Formula & Space group & Case & Functional & Cell volume per atom [Å³/atom] & lab value \\
\hline
PbHfS3 & R3c & -0.8% biaxial strain in the (0001) plane & r²SCAN & 23.7 & unstrained PbHfS3 (Pnma): volume 23.40 Å³/atom (diffraction) \\